First-principles data

r2SCAN run on (101) Sc₂BiO₂ surface in I4/mmm, film thickness 10.5 Å finished: electron work function = 2.56 eV
HSE06 run on (010) SrCuZn₂Ga surface in Imm2, film thickness 8.5 Å finished: electron work function = 3.43 eV
r2SCAN run on BaMg2Ag4Zn in R-3m, neutral Ba interstitial, 32-atom cell, from the pure elements finished: formation enthalpy = 1.74 eV
PBEsol run on BaMn₂Ge₂ in I4/mmm finished: mean density of states in a window of roughly ±0.2 eV centred on EF = 0.607 states/eV per atom, spin polarization near EF = -47.72 %, largest atomic spin magnetic moment = 2.266 μB [experiment: ordered moment = 3.66 μB (for Mn, 2 K, neutron powder diffraction)]
LDA run on TaWS2Te2 in P3m1, As substituting for Te (site 2 of 4), 1 in 12 (remark: doubtful: the average over energy may be far from the value at the Fermi level itself, and can even change the other way) finished: mean density of states in a window of roughly ±0.4 eV centred on EF = 0.524 states/eV per atom
r²SCAN+rVV10 run on NaCuZr₂F₁₁ in P-1, neutral native zirconium interstitial (Zrᵢ), 30 atoms per supercell finished: calculated largest gap near EF = 1.282 eV, calculated HOMO-LUMO energy gap ΔEHL = 1.282 eV
r²SCAN+D3(BJ) run on V2Pt2SSe7 in Pm, Te substituting for Se (site 2 of 7), 1 in 14 finished: substitution energy = 0.51 eV
LDA run on TlInSe, film, in (100) orientation,, roughly 11 angstroms thick, using the ordered phase's crystallographic axes, outermost thallium atoms replaced by cesium finished: calculated band gap = 0.22 eV
PBEsol run on (001) Pt₂GaSi surface in P2₁/m, film thickness 6.2 Å finished: calculated band gap = 0.00 eV
rVV10 run on WAl₅ in P6₃22, substitutional mercury on the aluminum site (HgAl) (site 1 of 3), substituted fraction x = 1/30 finished: mean density of states in a window of roughly ±0.4 eV centred on EF = 0.216 states/eV per atom
r2SCAN run on TiNi2Al5 in I4/mmm, (100) surface, 7.8 Å film finished: mean density of states in a window of roughly ±0.2 eV centred on EF = 0.502 states/eV per atom
r2SCAN run on Ni6InSb in P4/mmm, neutral Ni vacancy (next to 8 Ni and 4 Sb), 32-atom cell (remark: doubtful: the average over energy may be far from the value at the Fermi level itself, and can even change the other way) finished: mean density of states in a window of roughly ±0.4 eV centred on EF = 0.830 states/eV per atom